First-principles data

Task: estimate the r2SCAN result for the (100) surface of Ta8W (space group I4/mmm) (9.8 Å film).
Answer: theoretical VBM–CBM gap 0.00 eV

Q: What does LDA give for a neutral As vacancy (site 2 of 7) in In2Ga2Al3As7 (space group Cm, no. 8) (56-atom cell)?
A: The theoretical energy separation between the highest filled and lowest empty states is 0.000 eV.

When Pb2OF2 (P42/nmc) is measured, the volume is 19.02 Å³/atom (diffraction).
Task: estimate the r2SCAN+rVV10 result for Pb2OF2 (space group P42/nmc, no. 137).
Answer: cell volume per atom 18.6 Å³ per atom

Task: estimate the HSE06 result for a substitutional Ga impurity at the Si site in Co2AlSi2 (space group P-3m1, no. 164) (1 in 18).
Answer: density of states N(E) averaged over approximately E_F ± 0.4 eV 0.259 states/eV per atom

Q: What does r2SCAN give for the (110) surface of CsBiN (space group C2/m) (9.2 Å film)?
A: The surface energy σ is 0.21 J/m2.

Task: estimate the BEEF-vdW result for Pt5Cu3 (space group R-3m, no. 166).
Answer: density of states N(E) averaged over approximately E_F ± 0.4 eV 0.787 states/eV per atom, arithmetic mean of the Voigt and Reuss shear moduli 70.61 GPa, aggregate Young's modulus Y (VRH) 187.9 GPa, C11 307.2 GPa, C12 129.3 GPa and C13 124.7 GPa

Q: What does r2SCAN give for a substitutional F impurity at the C site in rock-salt hafnium monocarbide (space group Fm-3m, no. 225) (1 in 16)?
A: The density of states N(E) averaged over approximately E_F ± 0.4 eV is 0.180 states/eV per atom.

Q: What does r2SCAN give for YNiIn2 (space group Cmcm, no. 63)?
A: The theoretical VBM–CBM gap is 0.00 eV.

Task: estimate the PBEsol result for a film with its surfaces parallel to the (100) planes of Sc4GeS3 (about 8 Å thick).
Answer: length of lattice vector a 5.227 Å, lattice constant b 10.46 Å, average nearest-neighbor distance ⟨d_NN⟩ 2.542 Å and thickness between the outermost atoms 5.669 Å

Task: estimate the r2SCAN result for P substituting for S (4-fold site) in Rh3S8 (space group R-3) (1 in 24).
Answer: length of lattice vector a 8.064 Å, lattice parameter c 9.771 Å, average distance from the dopant site to its 4 nearest neighbors 2.306 Å and relative change in mean atomic volume -0.292 %

In experiments on bulk Ga0.5In0.5Sb (alloy, F-43m), the band gap is 0.43 eV.
Task: estimate the HSE06 result for the InGaSb2 (1 0 0) surface (space group Pmn21, no. 31) (11.1 Å film).
Answer: theoretical VBM–CBM gap 1.09 eV

Measurements on undoped MgSiO3 (enstatite, Pbca) find a band gap of 8.8 eV (300 K, normal-incidence specular reflectance).
Task: estimate the HSE06 result for Se substituting for Mg in akimotoite (MgSiO3) (space group R-3) (1 in 14).
Answer: theoretical widest gap in the density of states around E_F 3.951 eV and theoretical energy separation between the highest filled and lowest empty states 3.951 eV

Q: What does r2SCAN give for the Sc2O (0 0 1) surface (space group I41/amd, no. 141) (12.0 Å film)?
A: The surface energy σ is 1.20 J/m2.

Q: What does PBEsol give for the Nb2V3Fe (10-10) surface (space group P63/mmc, no. 194) (12.9 Å film)?
A: The workfunction is 4.27 eV.

Q: What does TM give for a neutral F interstitial in Cd6STe5 (space group P3m1) (36-atom cell)?
A: The theoretical widest gap in the density of states around E_F is 0.959 eV and the theoretical energy separation between the highest filled and lowest empty states is 0.000 eV.

Task: estimate the HSE06 result for the rock-salt lead polonide (0 0 1) surface (16.4 Å film).
Answer: theoretical smallest direct gap 0.780 eV

Task: estimate the HSE06 result for the (010) surface of CdZn3Se2Te2 (space group Cm) (4.2 Å film).
Answer: electron affinity χ 2.94 eV

Q: What does PBEsol give for a substitutional In impurity at the Zn site in Ba3Zn2P4 (space group C2/m, no. 12) (1 in 8)?
A: The substitution energy E_sub is 0.36 eV.

Q: What does r2SCAN give for a neutral As vacancy (site 2 of 5) in Ga6Al2P3As5 (space group Pm, no. 6) (32-atom cell, from the pure elements)?
A: The ΔE_f is 4.01 eV.

Task: estimate the rVV10 result for a substitutional Cu impurity at the Zr site in CdI2-type zirconium(IV) telluride (1 in 9).
Answer: density of states N(E) averaged over approximately E_F ± 0.4 eV 0.401 states/eV per atom

Q: What does HSE06 give for a neutral Al vacancy in GdAl2Si2 (space group P-3m1, no. 164) (30-atom cell)?
A: The density of states N(E) averaged over approximately E_F ± 0.4 eV is 0.199 states/eV per atom, the spin polarisation in the vicinity of the Fermi level is 14.92 %, the total spin magnetic moment of the cell is 42.83 Bohr magnetons and the largest local spin magnetic moment μ_spin is 7.108 Bohr magnetons.

Q: What does r2SCAN+SOC give for Ba2Pt3AgSn4 (space group P-4m2)?
A: The density of states N(E) averaged over approximately E_F ± 0.4 eV is 0.472 states/eV per atom.

Task: estimate the HSE06+SOC result for a substitutional Ir impurity at the Rh site in a sheet of RhSbS3 (1 in 8).
Answer: VBM depth below vacuum 5.59 eV

Q: What does PBEsol give for Pb4SSe2Te (space group R3m)?
A: The C33 is 74.43 GPa, the C44 is 47.63 GPa, the Poisson's ratio ν_H in the Hill approximation is 0.263, the longitudinal sound speed in the polycrystalline material is 3.344 km s⁻¹, the polycrystalline transverse sound velocity is 1.898 km s⁻¹ and the Θ_D (elastic) is 204.8 K.